Computed values

Calculations on the Cd_Pt defect (next to 3 Pt and 3 Te) in Pt2Te3 [R-3m] (1 in 16) with optB88-vdW (remark: doubtful: it includes the strain energy of another functional's geometry) yield a substitution energy of 0.7 eV.
With v2-sregTM, we obtain for the V_Sb^0 defect (site 5 of 6) in In7AsSb6 [R3m] (42-atom cell) a density of states within about 0.4 eV of the Fermi level of 0.136 states/eV per atom.
With DD-r²SCANH+SOC, we obtain for the In_Al defect (next to 2 P and 2 Sb) in Ga4Al2P3Sb3 [Cm] (1 in 6) a calculated widest gap near the Fermi level of 1.122 eV and a calculated gap between filled and empty levels of 1.122 eV.
With TPSS, we obtain for the Cd_In defect in ordered In0.25Al0.75P [R3m] (1 in 4) (remark: doubtful: the moment doesn't fit the electron count, so bands are partly filled on this k-mesh) a net spin moment of the cell of 0.556 μB and a largest spin moment on one atom of 0.074 μB.
With HSE06, we obtain for Si substituting for Ge (site 2 of 3) in CaGeO3 wollastonite [P-1] (1 in 6) a lattice constant a of 7.284 Å, a lattice constant b of 7.522 Å, a lattice constant c of 8.130 Å, a mean distance from the doped site to its 4 nearest neighbours of 1.632 Å and a change in volume per atom of -1.422 %.
Calculations on EuCo2P2 [I4/mmm] with PBEsol yield a density of states within about 0.4 eV of the Fermi level of 1.523 states/eV per atom, a spin polarisation near the Fermi level of 64.81 % and a largest spin moment on one atom of 6.583 μB.
Calculations on the V_Rh^0 defect in ScRhZn4 [F-43m] (24-atom cell) with HSE06 (remark: doubtful) yield a net spin moment of the cell of 0.250 μB and a largest spin moment on one atom of 0.056 μB.
Calculations on the C_B defect in Sc2FeIr5B2 [P4/mbm] (1 in 8) with SevenNet-0 (machine-learned potential) yield a substitution energy of 2.1 eV.
With HSE06, we obtain for the Li_Mg defect (site 1 of 2) in Mg2HfZrN4 [P2/m] (1 in 8) a calculated widest gap near the Fermi level of 2.169 eV and a calculated gap between filled and empty levels of 0.000 eV.
With HSE06, we obtain for Zr2ZnGa3 [R-3m] a density of states within about 0.4 eV of the Fermi level of 0.383 states/eV per atom.
With PBEsol, we obtain for FeCoSi (10-10) [P-62m] (20.3 Å film) a surface energy of 2.8 J/m2.
With r2SCAN, we obtain for P substituting for Sb (next to 2 Y and 4 Zr) in Y2ZrSb3 [I4/mmm] (1 in 15) a substitution energy of -1.3 eV.
Calculations on the Au_Si defect in eta-Fe5Si3 (1 in 12) with MS-PBEl yield a density of states within about 0.4 eV of the Fermi level of 0.553 states/eV per atom, a spin polarisation near the Fermi level of -43.58 %, a net spin moment of the cell of 38.82 μB and a largest spin moment on one atom of 2.779 μB.
Calculations on the Co_Al^0 defect (next to 6 Al, 4 Co, 2 Ni and 2 Rh) in RhCo2Ni3Al6 [Amm2] (24-atom cell, from the pure elements) with BEEF-vdW (remark: doubtful: it includes the strain energy of another functional's geometry) yield a formation energy of 1.8 eV.
Calculations on the Ti_Ta defect in KLa2TaO6 [R3] (1 in 4) with optB88-vdW yield a calculated widest gap near the Fermi level of 3.353 eV and a calculated gap between filled and empty levels of 0.108 eV.
Calculations on a 2D form of ZrSe2 (zirconium(IV) selenide) [R-3m] (3 layers) with r²SCAN+D3(BJ)-ATM yield an ionization energy of 6.0 eV. In the lab, ZrSe2 (P-3m1) shows an ionisation energy of 6.12 eV (single crystal, (001) face, photoemission).
With PBEsol, we obtain for the Fe_Ru defect (site 5 of 7) in Ru7Co5 [P3m1] (4.76% Fe) (remark: not the ground state) a density of states within about 0.4 eV of the Fermi level of 1.091 states/eV per atom, a spin polarisation near the Fermi level of -7.01 %, a net spin moment of the cell of 18.41 μB and a largest spin moment on one atom of 1.450 μB.
With r2SCAN, we obtain for Ca3InN3 (001) [Cmcm] (5.0 Å film) a surface energy of 0.7 J/m2.
With LDA, we obtain for the W_Cr defect in CrCo3 [Pm-3m] (1 in 8) a density of states within about 0.4 eV of the Fermi level of 1.428 states/eV per atom, a spin polarisation near the Fermi level of 12.06 % and a largest spin moment on one atom of 0.632 μB.
With optB88-vdW, we obtain for the Ga_Au defect (next to 12 Au) in RhAu7 [Fm-3m] (1 in 28) a density of states within about 0.4 eV of the Fermi level of 0.579 states/eV per atom.
Calculations on the (11-20) surface of BaFeTeO6 [P312] (5.1 Å film) with HSE06 yield a net magnetic moment of 0.4 μB/atom.
With r²SCAN+D3(BJ), we obtain for the Ba_Sr defect (site 3 of 3) in Sr3CaRu2O9 [P21/c] (1 in 12) (remark: not the ground state) a net spin moment of the cell of 24 μB and a largest spin moment on one atom of 1.697 μB.
Calculations on melilite-type Ca2CoSi2O7 with LMBJ yield a largest spin moment on one atom of 2.788 μB. In the lab, Ca2CoSi2O7 (P-421m) shows an ordered moment of 3.1 μB (melilite (averaged tetragonal structure), single crystal, for Co, 2 K, single-crystal neutron diffraction).
Calculations on Ag3TaSe2Te2 [Cmm2] with PBEsol yield a calculated widest gap near the Fermi level of 1.279 eV and a calculated gap between filled and empty levels of 1.279 eV.
Calculations on the (001) surface of IrNi2 [I4/mmm] (15.4 Å film) with r2SCAN yield a surface energy of 2.4 J/m2.
Calculations on the Li_Ge defect in thortveitite-type scandium digermanate [C2/m] (25% Li) with AM05 yield a calculated widest gap near the Fermi level of 3.640 eV and a calculated gap between filled and empty levels of 0.019 eV.
With rev-vdW-DF2, we obtain for GaS (gallium monosulfide) [C2/m] a mean electron effective mass of 0.27 m_e.
With PBEsol, we obtain for Zn5S2SeTe2 [I-4m2] (remark: without LO-TO splitting) a highest zone-center phonon frequency of 295 cm-1.
Calculations on SnGe7Si4 [Pm] with PET-OMAD-S (machine-learned potential) yield a formation energy of 0.0 eV/atom.
With PBEsol, we obtain for α-BIBO [C2] a volume of 12 Å³/atom. As measured, it has a volume of 11.13 Å³/atom (diffraction).
Calculations on a (001) slab of BaIr4In6 (about 10 Å thick (on the ordered crystal's own axes), with Al for the outermost In) with PBEsol yield a calculated band gap of 0.0 eV.
With r2SCAN, we obtain for the S_As defect (site 1 of 2) in Al8P3As2Sb3 [Cm] (1 in 4) a calculated widest gap near the Fermi level of 0.506 eV and a calculated gap between filled and empty levels of 0.000 eV.